According to r²SCAN+D4, a Te dopant on a Se site (next to 3 Cd and 1 Mg) in ordered Mg0.125Cd0.75Zn0.125Se (space group #111) (1 out of 16) has a calculated largest energy gap near the Fermi level of 1.341 eV and a calculated highest occupied to lowest unoccupied eigenvalue gap of 1.341 eV.
At the HISS level, potassium ferrite (space group #122) shows a calculated largest energy gap near the Fermi level of 5.602 eV, a calculated highest occupied to lowest unoccupied eigenvalue gap of 5.602 eV and a highest spin moment of any atom of 3.958 Bohr magnetons. Measurements on KFeO2 (Pbca) find an ordered moment of 3.91 μB (for Fe, neutron powder diffraction).
At the PBEsol level, a Ge dopant on an As site (site 3 of 3) in Al6As5Sb (space group #115) (1 out of 20) shows a calculated largest energy gap near the Fermi level of 0.965 eV and a calculated highest occupied to lowest unoccupied eigenvalue gap of 0.000 eV.
At the B3LYP level, rutile-type silica shows a calculated largest energy gap near the Fermi level of 8.152 eV and a calculated highest occupied to lowest unoccupied eigenvalue gap of 8.152 eV. Measurements on it find an optical gap of 8.75 eV (single crystal, 290 K, optical absorption threshold).
According to B3PW91, RbAcIn2Br6 (space group #146) has a calculated largest energy gap near the Fermi level of 4.433 eV and a calculated highest occupied to lowest unoccupied eigenvalue gap of 4.433 eV.
According to HSE06, a neutral vacancy on the Pb sublattice (site 2 of 2) in Pb3Zr2TiO9 (space group #38) (30 atoms/cell) has a calculated largest energy gap near the Fermi level of 3.952 eV and a calculated highest occupied to lowest unoccupied eigenvalue gap of 0.000 eV.
According to HSE06, a neutral O vacancy in InAsO4 (space group I41/amd) (36-atom cell) (remark: doubtful) has a calculated largest energy gap near the Fermi level of 2.792 eV and a calculated highest occupied to lowest unoccupied eigenvalue gap of 2.792 eV.
At the DSH level, zinc oxide (space group #160) shows a calculated largest energy gap near the Fermi level of 3.622 eV and a calculated highest occupied to lowest unoccupied eigenvalue gap of 3.622 eV. Measurements on ZnO (P63mc) find a band gap of 3.2 eV (300 K).
According to rev-vdW-DF2, a Ge dopant on an Al site in silver aluminum selenide (space group #156) (with 11.1% germanium) has a calculated largest energy gap near the Fermi level of 0.388 eV and a calculated highest occupied to lowest unoccupied eigenvalue gap of 0.000 eV. Experimentally, undoped AgAlSe2 (I-42d) has a band gap of 2.7 eV (powder, diffuse reflectance).
According to HSE06, W substituting for Mg in Mg2C (space group Fm-3m) (1 in 32) (remark: doubtful: the moment doesn't fit the electron count, so bands are partly filled on this k-mesh) has a calculated largest energy gap near the Fermi level of 1.041 eV, a calculated highest occupied to lowest unoccupied eigenvalue gap of 0.000 eV, a total magnetic moment per cell of 3.25 Bohr magnetons and a highest spin moment of any atom of 1.492 Bohr magnetons.
At the HSE06+D3(BJ) level, ordered In0.125Ga0.875Te0.375Se0.625 (space group #156) shows a calculated largest energy gap near the Fermi level of 0.974 eV and a calculated highest occupied to lowest unoccupied eigenvalue gap of 0.974 eV.
At the DSH level, a Ga dopant on an In site in indium tantalate (space group #30) (1 out of 4) shows a calculated largest energy gap near the Fermi level of 6.244 eV and a calculated highest occupied to lowest unoccupied eigenvalue gap of 6.244 eV.